DFT results

Calculations on Hf<sub>3</sub>CrC<sub>2</sub>N<sub>2</sub> (P4mm) with PBE yield a lattice parameter along the a axis of 3.218 Å, a c lattice constant of 8.975 Å, a crystal density of 11.42 g/cm3, a nearest-neighbor distance averaged over all atoms of 2.168 Å, a minimum first-shell coordination distance d<sub>min</sub> of C of 2.096 Å and a longest center-to-vertex distance in the C coordination polyhedron of 2.408 Å.

With rev-vdW-DF2, we obtain for ZnSn3O4 (P4mm) a conduction-band effective mass of 0.57 m0.

Calculations on MnFeGaAs (P21) (+2.25% biaxial strain in the (010) plane) with LDA yield a magnetization M of 0.79 μB/atom.

Calculations on TaMoN (P4/nmm) ((110)-plane biaxial strain: -2.25%, cell clamped out of plane) with PBEsol yield a density of states within about 0.2 eV of the Fermi energy of 0.243 states/eV per atom, a strain energy of 33.44 meV atom⁻¹ and a ⟨σ<sub>∥</sub>⟩ (tension positive) of -20.64 GPa.

Calculations on an atomically thin sheet of VOBr (both in-plane lattice constants changed by +4%) with HSE06 yield a largest on-site spin moment of 1.569 μ_B.

Calculations on ordered GaTe<sub>0.25</sub>Se<sub>0.375</sub>S<sub>0.375</sub> (P3m1) with r²SCAN+rVV10 (remark: doubtful) yield a conduction-band effective mass of 0.18 m0.

With optB88-vdW, we obtain for LaPd<sub>2</sub>Sb<sub>2</sub> (P4/nmm) ((100) plane strained biaxially by +1%) an atomic volume of 24.1 Å^3/atom.

Calculations on NbP (P-6m2) with PET-OMat-S (machine-learned potential) yield a min. optical phonon freq. at Γ (imag. as negative) of 340.6 cm⁻¹.

With PBE+SOC, we obtain for a sheet of AsSbSTe2 an ionization potential (IP) of 4.88 eV.

Calculations on ordered Hf<sub>0.5</sub>Zr<sub>0.5</sub>O<sub>2</sub> (P-4m2) ((001)-plane biaxial strain: +1.5%, cell clamped out of plane) with LDA (remark: without LO-TO splitting) yield a maximum zone-center phonon frequency (no LO-TO splitting) of 655 cm⁻¹.

With r2SCAN, we obtain for ordered ZnTe<sub>0.5</sub>Se<sub>0.5</sub> (P3m1) a conduction-band effective mass of 0.12 m0.

Calculations on AuGaSe<sub>2</sub> (P3m1) with PET-MAD-S 1.6 (machine-learned potential) yield an atomic volume of 25.4 Å^3/atom.

With LDA, we obtain for In2GeSiO7 (Cm) (-2.25% biaxial strain in the (001) plane, other dimensions held) a conduction-band effective mass of 0.31 m0.

Calculations on VTaO<sub>4</sub> (Cmmm) (at p = 5 GPa) with PBEsol yield a density of states within about 0.2 eV of the Fermi energy of 0.553 states/eV per atom, a near-E<sub>F</sub> spin polarization of 87.08 % and a largest on-site spin moment of 1.639 μ_B.

With PBEsol, we obtain for Ti<sub>2</sub>MnIr (P4/mmm) (in the unit cell of Ti<sub>2</sub>MnCo) a nearest-neighbor distance averaged over all atoms of 2.510 Å and an average Ir-site bond length (8 nearest neighbors) of 2.595 Å.

Calculations on body-centered tetragonal In ((001) plane strained biaxially by +3.6%) with PBE yield an atomic volume of 27.8 Å^3/atom. In the lab, unstrained In (I4/mmm) shows a volume of 26.14 Å³/atom (diffraction).